First-principles data

[DFT (PBE)] Ga2NAs (P3m1), (11-20) surface, 3.6 Å film: calculated lowest direct band-gap energy E_dir = 1.994 eV
[DFT (PBEsol)] Al4Cd (R-3m, No. 166), neutral V_{Cd} defect, 35-site supercell: DOS within ~0.4 eV of E_F = 0.379 states/eV per atom
[r2SCAN meta-GGA] CrSb2 (Pnnm), (001) surface, 6.3 Å film (remark: not the ground state): calculated band gap = 0.0 eV; vs lab value: bulk CrSb2 (Pnnm): band gap = 0.1 eV (single crystal, activated resistivity)
[r2SCAN meta-GGA] Sn2GeSeTe2 (P3m1), neutral Se interstitial, 24-atom cell, from the pure elements: ΔE_f = 1.4 eV
[DFT (PBE)] AgAlCu2 (P2/m, No. 10), Au_{Ag} defect, x_Au = 25%: DOS within ~0.4 eV of E_F = 0.285 states/eV per atom
[MACE-MPA-0 (machine-learned potential)] InSeTeY(11-20) (R3m, No. 160), 6.3 Å slab: γ_surf = 0.6 J m⁻²
[DFT (PBEsol)] Si8Ti3Zr (Cm, No. 8), neutral V_{Si} defect (site 4 of 6), 24-site supercell: average outward movement of the atoms coordinating the defect site = -0.009 angstrom, largest host-atom relaxation distance = 0.119 angstrom
[DFT (PBEsol)] Ge2SeSnTe2(11-20) (P3m1, No. 156), 6.3 Å slab: mean nearest-neighbor separation = 2.649 angstrom, geometric slab thickness excluding atomic radii = 4.152 angstrom, shortest interatomic distance = 2.559 angstrom
[DFT-LDA] α-quartz SiO2 (P3121), (0001) surface, 5.5 Å film: ionization energy = 8.5 eV; vs lab value: SiO2 (amorphous): ionisation energy = 9.4 eV
[PBE+D3(BJ)] delafossite copper indium oxide (R-3m, No. 166), Cl_{O} defect, 1 out of 14 (remark: doubtful: it includes the strain energy of another functional's geometry): substitutional energy = 2.5 eV
[PBE0@PBE] cesium hexaiodotellurate (Fm-3m, No. 225): calculated lowest direct band-gap energy E_dir = 2.913 eV
[DFT (PBEsol)] C2SiTa (P3m1, No. 156), In_{Ta} defect, 1 out of 9: substitutional energy = 1.4 eV
[DFT (PBE)] pyrite-type CdSe2(0 0 1) (Pa-3, No. 205), 13.5 Å slab: γ_surf = 0.2 J m⁻²
[DFT (PBEsol)] GeHfSi3Ti(1 0 0) (C2, No. 5), 6.4 Å slab: DOS within ~0.2 eV of E_F = 0.575 states/eV per atom
[PET-OMat-S (machine-learned potential)] As2Ga2InP (I-4m2, No. 119) (remark: without LO-TO splitting): highest optical phonon frequency at Γ = 321 cm^-1
[DFT (PBE)] cobalt diphosphide(0 1 0) (P21/c, No. 14), 11.1 Å slab: E_vac − E_CBM = 5.0 eV